r2SCAN+rVV10 run on Cd₂CuInSe₄ in Cm, #8 finished: volume = 26.2 Å³ per atom
SevenNet-l3i5 (machine-learned potential) run on FeRh3Al2 in P4/mmm (remark: without LO-TO splitting) finished: highest zone-center phonon = 377 cm⁻¹
DFT-PBEsol run on AsGePZn in R3m, #160, at 1 GPa finished: calculated band gap = 0.00 eV
DFT-PBEsol run on YCo4Ga in F-43m, -2% uniaxial strain along [001] finished: density of states within about 0.2 eV of the Fermi level = 1.350 states/eV per atom, spin polarisation near the Fermi level = -57.67 %, largest spin moment on one atom = 1.113 μB, energy relative to the unstrained cell = 1.034 meV/atom, uniaxial stress, positive in tension = -1.319 GPa; vs expt.: unstrained YCo4Ga (alloy, P6/mmm): ordered moment = 0.7 μB (for Co, 2 K, powder neutron diffraction)
optB88-vdW run on F₅InK₂ in P4/mmm, #123 (remark: doubtful) finished: hole mass (harmonic mean over directions) = 3.516 m_e
DFT-HSE06 run on Cr₃Sb₈W in P422, #89 finished: density of states within about 0.4 eV of the Fermi level = 0.410 states/eV per atom, spin polarisation near the Fermi level = 19.48 %, largest spin moment on one atom = 4.154 μB, energy of mixing from CrSb2 and WSb2 in the I4/mcm structure = -40.46 meV/atom
SCAN run on AlCa₃Mg₂ in P4/mmm, #123 finished: density of states within about 0.2 eV of the Fermi level = 0.637 states/eV per atom
r2SCAN+rVV10 run on MnHfCl6 in R-3 finished: formation energy = -1.98 eV per atom
DFT-r2SCAN run on Ga5N2As3 in Imm2 (remark: without LO-TO splitting) finished: highest zone-center phonon = 618 cm⁻¹
HSE06+BSE run on AlBiO₃ in P4mm, #99 finished: refractive index at 589 nm with excitons = 2.480
MACE-MPA-0 (machine-learned potential) run on AsP₃SiSnZn₂ in P1, #1 finished: bulk modulus = 73 GPa
DFT (LDA) run on CsIn₂KO₂ in Cm, #8 finished: volume = 24.0 Å³ per atom
mBEEF run on BeCd₂O₃ in Imm2, #44 finished: calculated smallest direct gap = 1.103 eV
HISS run on TiRhCu in C2/c finished: volume = 13.7 Å³ per atom
DFT-PBEsol run on AsB₄PSb₂ in Pmm2, #25, at 6 GPa (remark: doubtful: the smearing may have much effect on the result) finished: lowest optical phonon at the zone centre (negative if imaginary) = 108.1 cm⁻¹
DFT-r2SCAN run on Ag₂Co₃Sn in C2/m, #12 finished: volume = 15.0 Å³ per atom